Calculated properties

## monoclinic Sn3GeO8 (space group C2/m, monoclinic)
HSE06@PBE results
theoretical minimum direct band gap: 2.314 eV

## tetragonal La2ZnTi3O10 (space group I-4m2, tetragonal), (110) biaxial strain, ε = +1.6%
GGA-PBE results
volume: 12.9 Å³ per atom

## B2 NiAl
GGA-PBEsol results
electronic density of states near the Fermi level (within about 0.2 eV): 0.410 states/eV per atom
mean carrier speed at the Fermi energy: 7.079 10⁵ m/s

## B2 MnZn (space group Pm-3m)
PET-OMat-S (machine-learned potential) results
volume: 13.6 Å³ per atom
measured: volume 14.47 Å³/atom (diffraction)

## trigonal TiSnS2Se2 (space group P3m1, trigonal)
rev-vdW-DF2 results
ΔEf: -0.83 eV per atom

## orthorhombic Pt2SnSi (space group Pmn21, orthorhombic)
rev-vdW-DF2 results
ΔEf: -0.47 eV per atom

## BaSrZr2O6 (space group Pmm2)
GGA-PBEsol results
a-axis lattice constant: 4.156 Å
lattice constant b: 8.305 Å
c: 4.172 Å
mass density: 5.806 g/cm^3
average distance from each atom to its closest neighbor: 2.212 Å
shortest bond length from Sr to its first coordination sphere: 2.731 Å

## monoclinic Ge2Sb2S2Te3 (space group Cm, monoclinic)
r²SCAN results
electron effective mass: 0.13 m_e

## gamma-ZrH (space group P42/mmc, tetragonal)
GGA-PBE results
lowest zone-center optical phonon frequency (negative if imaginary): 141.5 1/cm

## orthorhombic InB3N3Sb (space group Pmm2, orthorhombic), under an applied pressure of 2 GPa
PBE+D3(BJ) results
volume: 17.5 Å³ per atom

## NdOI (space group P4/nmm)
GGA-PBEsol results
largest local spin magnetic moment μ_spin: 2.867 Bohr magnetons

## rhombohedral Al7P3As2Sb2 (space group R3m, rhombohedral)
GGA-PBEsol results
lowest zone-center optical phonon frequency (negative if imaginary): 34.73 1/cm

## A15 V3Ge (space group Pm-3n), -4.5% biaxial strain in the (001) plane
r2SCAN+rVV10 results
electronic density of states near the Fermi level (within about 0.2 eV): 0.937 states/eV per atom

## orthorhombic NbRu3O8 (space group Cmmm, orthorhombic)
r²SCAN results
theoretical band gap: 0.00 eV

## FeTe, 2D form
HSE03 results
magnetic moment per atom: 1.40 μ_B/atom

## rhombohedral La2Au4AgSn (space group R-3m, rhombohedral)
GGA-PBE results
electronic density of states near the Fermi level (within about 0.2 eV): 0.393 states/eV per atom